Calculated properties

BLYP gives monoclinic Nb3LiO8 (P21/c) a theoretical smallest direct gap of 3.14 eV. In the lab, Nb3LiO8 (P21/c) shows a band gap of 3.76 eV (powder, diffuse reflectance).

revPBE+D3 predicts that hambergite (Be2BO4H) has a theoretical smallest direct gap of 6.28 eV.

r2SCAN gives perovskite OsNaO3 a theoretical smallest direct gap of 0.69 eV. When it is measured, the band gap is 0.1 eV (extrapolated to 0 K, by optical conductivity).

HISS predicts that orthorhombic Ca2Ge (using the r²SCAN-relaxed structure) has a theoretical smallest direct gap of 0.89 eV.

B3LYP predicts that monoclinic VLaI5O16 (P21/c) has a theoretical smallest direct gap of 3.99 eV.

HSEsol gives chalcopyrite SnCdAs2 a theoretical smallest direct gap of 0.25 eV. As measured, it has a band gap of 0.26 eV (chalcopyrite, 0 K).

r2SCAN+rVV10 predicts that tetragonal InTlSe2 (I4/mcm) has a theoretical smallest direct gap of 0.92 eV. In the lab, InTlSe2 (I4/mcm) shows a smallest direct gap of 1.36 eV (TlSe type, single crystal, forbidden direct transition fit, optical absorption).

r2SCANh predicts that 1T-FeI2 (geometry from r2SCAN+U with rVV10 dispersion) has a theoretical smallest direct gap of 2.12 eV.

HSE06 predicts that 3C-SiC has a theoretical smallest direct gap of 5.73 eV. Experimentally, SiC (F-43m) has a smallest direct gap of 6.0 eV (3C, 298 K).

LC-ωPBE predicts that K2Hg3Sn2S8 (Aea2) (on the r2SCAN+rVV10 structure) has a theoretical smallest direct gap of 7.85 eV.

r2SCAN0 gives monoclinic KB3O5 (P21/c) a theoretical smallest direct gap of 8.09 eV.

B3LYP gives wulfenite (MoPbO4) (I41/a) a theoretical smallest direct gap of 4.58 eV.